First-principles data

With PBEsol, we obtain for orthorhombic Pd₅Au₄Sn (space group Cmmm) an average volume per atom of 15.9 Å^3/atom.
With r2SCAN, we obtain for FePd (space group C2/m) an average volume per atom of 13.8 Å^3/atom.
Calculations on monoclinic ZnAl₃GeN₅ (space group P2₁) with r2SCAN yield an average volume per atom of 10.8 Å^3/atom.
Calculations on monoclinic FeAs₃ (space group C2/c) with r2SCAN yield an average volume per atom of 17.7 Å^3/atom.
Calculations on cubic NaBaAlWO₆ (space group F4̄3m) with r2SCAN yield an average volume per atom of 11.6 Å^3/atom.
With r2SCAN, we obtain for orthorhombic Ru₄Pt₃ (space group Pnma) an average volume per atom of 14.3 Å^3/atom.
With r2SCAN+rVV10, we obtain for hexagonal La₂PtAs₂ (space group P6₃/mmc) an average volume per atom of 25.1 Å^3/atom.
Calculations on orthorhombic gold(II) sulfate (space group Pbca) with HSE06+D3 yield an average volume per atom of 14.6 Å^3/atom. Measurements on it find a volume of 14.71 Å³/atom (diffraction).
With r2SCAN+rVV10, we obtain for Ta3S2 (space group I4/mmm) an average volume per atom of 17.3 Å^3/atom. Experiment gives Ta3S2 (Aem2) a volume of 18.05 Å³/atom (diffraction).
With r2SCAN, we obtain for tetragonal Mg₂ZnN₂ (space group I4/mmm) an average volume per atom of 15.9 Å^3/atom.
With r2SCAN, we obtain for SnV4O12 (space group R-3) an average volume per atom of 15.8 Å^3/atom.
With r2SCAN, we obtain for tetragonal Tc₅Al₄Ge₆ (space group I4) an average volume per atom of 14.2 Å^3/atom.